Crystal	Space group	Functional	Result	experiment
CaFe6Ge6	P6/mmm	r2SCAN	unscreened plasma energy of free electrons 1.84 eV; least unscreened plasma energy over polarisations 1.73 eV; lowest plasmon 17.96 eV; sunlight absorbed by an opaque piece 46 %; daylight through a 10 nm film 22 %; width of hyperbolic range 0.00 eV	-
La2Mg4CuAu	Amm2	r2SCAN	unscreened plasma energy of free electrons 3.46 eV; least unscreened plasma energy over polarisations 3.13 eV; lowest plasmon 11.09 eV; plasmonic quality −ε1/ε2 at 633 nm 0.51; sunlight absorbed by an opaque piece 36 %; daylight through a 10 nm film 23 %	-
Ba2PdCu3Ge4	P-4m2	r2SCAN	unscreened plasma energy of free electrons 4.69 eV; least unscreened plasma energy over polarisations 2.28 eV; lowest plasmon 12.29 eV; plasmonic quality −ε1/ε2 at 633 nm 0.64; sunlight absorbed by an opaque piece 39 %; daylight through a 10 nm film 45 %	-
TiSe2	R-3m	r²SCAN+rVV10	unscreened plasma energy of free electrons 1.79 eV; least unscreened plasma energy over polarisations 0.62 eV; lowest plasmon 6.83 eV; plasmonic quality −ε1/ε2 at 633 nm 0.12; sunlight absorbed by an opaque piece 59 %; daylight through a 10 nm film 59 %	TiSe2 (P-3m1): plasma energy 0.992 eV (single crystal, in the basal plane, 300 K, Drude-Lorentz fit to infrared reflectance)
Pt2CuAu8	C2/m	r2SCAN	unscreened plasma energy of free electrons 6.46 eV; least unscreened plasma energy over polarisations 6.21 eV; lowest plasmon 23.62 eV; plasmonic quality −ε1/ε2 at 633 nm 0.53; sunlight absorbed by an opaque piece 31 %; daylight through a 10 nm film 29 %	-
HfNiZn	P-62m	r2SCAN	unscreened plasma energy of free electrons 3.97 eV; least unscreened plasma energy over polarisations 3.30 eV; lowest plasmon 15.43 eV; sunlight absorbed by an opaque piece 42 %; daylight through a 10 nm film 17 %; width of hyperbolic range 0.00 eV	-
Mn2NiAuN	P4/mmm	r2SCAN	unscreened plasma energy of free electrons 3.31 eV; least unscreened plasma energy over polarisations 2.12 eV; lowest plasmon 11.09 eV; sunlight absorbed by an opaque piece 48 %; daylight through a 10 nm film 24 %; width of hyperbolic range 0.00 eV	-
Hf4ON	P21/c	r2SCAN	unscreened plasma energy of free electrons 3.19 eV; least unscreened plasma energy over polarisations 2.48 eV; lowest plasmon 17.28 eV; sunlight absorbed by an opaque piece 50 %; daylight through a 10 nm film 33 %; width of hyperbolic range 0.00 eV	-